Calculated properties

| Crystal | Symmetry | Case | Method | Remark | Result | lab value |
|---|---|---|---|---|---|---|
| bismuth disulfide | C2/m, No. 12 | +0.8% strain applied along the [100] axis | PBEsol | - | calculated band gap Eg 0.96 eV | unstrained BiS2 (C2/m): optical gap 1.1 eV (at an unstated temperature, by UV-Vis-NIR spectroscopy) |
| B2 ZrRu | - | - | PET-OMAD-S (machine-learned potential) | - | Voigt–Reuss–Hill shear modulus 77.20 GPa; Hill-averaged Young's modulus 203.2 GPa; elastic constant C11 331.9 GPa; elastic constant C12 109.8 GPa; elastic constant C44 60.30 GPa; νH 0.316 | - |
| PAsO4 | Pnma, No. 62 | ε_biax = -1.6% in the (001) plane | rev-vdW-DF2 | - | mh* (harmonic average over directions) 2.513 m₀ | - |
| Ba2ZrTiO6 | Pmm2, No. 25 | +0.75% strain applied along the [001] axis | PBEsol | - | ΔE vs. the undeformed cell 0.362 meV/atom; uniaxial stress (tension positive) 1.355 GPa | - |
| CsTaS3 | P6_3mc, No. 186 | ε_biax = -1% in the (0001) plane | HSE06@PBE | - | calculated direct band gap 1.277 eV | - |
| GeSiC2 | P3m1, No. 156 | - | PW91 | doubtful: it includes the strain energy of another functional's geometry | ΔHf 0.12 eV per atom | - |
| NaSbSeTe | - | sheet, +1.2% uniaxial strain along a shortest lattice vector | rev-vdW-DF2 | - | conduction band minimum below the vacuum level 4.52 eV | - |
| PbHgS2 | R3m, No. 160 | - | PBE+D3 | - | softest optical mode frequency at q = 0 (negative if unstable) 36.07 cm-1 | - |
| HfSiC2 | P6_3mc, No. 186 | - | PBE | - | mh* (harmonic average over directions) 1.311 m₀ | - |
| Sc5YN6 | C2/m, No. 12 | +3% strain along [100], no Poisson relaxation | PBEsol | - | mean density of states in a window of roughly ±0.4 eV centred on EF 0.041 states/eV per atom; ΔE vs. the undeformed cell 11.86 meV/atom; uniaxial stress (tension positive) 10.24 GPa | - |
| Sn2S2SeTe | P3m1, No. 156 | - | PBE+D3(BJ) | - | mean density of states in a window of roughly ±0.4 eV centred on EF 0.265 states/eV per atom | - |
| yttrium monoaluminate | I4/mcm, No. 140 | - | r²SCAN | - | E − E(Pm-3m) -77.02 meV/atom | - |
| GaAlAsSb | Pmm2, No. 25 | - | PBEsol | - | mean atomic volume 26.3 Å3/atom | - |
| MoW3S8 | R3m, No. 160 | ε_biax = -1.5% in the (0001) plane | SevenNet-l3i5+D3(BJ) (machine-learned potential) | - | mean atomic volume 16.9 Å3/atom | - |
| InAl3N4 | P3m1, No. 156 | -2.4% strain applied along the [0001] axis | PBEsol | - | softest optical mode frequency at q = 0 (negative if unstable) 93.65 cm-1 | - |
| AsTaF8 | Cmmm, No. 65 | 1.5 GPa | SevenNet-0+D3(BJ) (machine-learned potential) | - | mean atomic volume 14.1 Å3/atom | - |
| Ge2N2O | Cmc2_1, No. 36 | - | PBEsol | - | θD from the mean sound velocity 496.8 K | - |
| CoAl4 | C2/m, No. 12 | 10 GPa | r²SCAN | - | calculated band gap Eg 0.00 eV | - |
| 4H-carborundum | P6_3mc, No. 186 | - | WC | doubtful: it includes the strain energy of another functional's geometry | ΔHf -0.29 eV per atom | formation enthalpy -66.6 kJ/mol, or -0.345 eV/atom (4H) |
| AgNi2Al | F-43m, No. 216 | 12 GPa | PBE | - | mean density of states in a window of roughly ±0.2 eV centred on EF 0.564 states/eV per atom; ⟨vF⟩ 5.684 10⁵ m/s | - |
| MoSSe | P3m1, No. 156 | +1% (0001) biaxial strain, out-of-plane dimension fixed | PBE+D3(BJ) | - | ΔE vs. the undeformed cell 2.608 meV/atom; ⟨σ∥⟩ (tension positive) 2.453 GPa | - |
| Hf2CN | R-3m, No. 166 | +0.5% strain applied along the [100] axis | PBE | - | mean density of states in a window of roughly ±0.2 eV centred on EF 0.226 states/eV per atom; ⟨vF⟩ 8.837 10⁵ m/s; ΔE vs. the undeformed cell 0.395 meV/atom; uniaxial stress (tension positive) 2.158 GPa | - |
| manganic oxide | R-3c, No. 167 | FM spin arrangement | revPBE+U | - | max. atomic spin moment ms 3.697 μ_B | Mn2O3 (Pbca): ordered moment 4.2 μB (for Mn, 2 K, neutron powder diffraction) |
| BaFe2HfO6 | R3 | -3.6% biaxial strain in the (0001) plane | PBEsol | - | max. atomic spin moment ms 3.595 μ_B; ΔE vs. the undeformed cell 31.47 meV/atom; ⟨σ∥⟩ (tension positive) -11.81 GPa | - |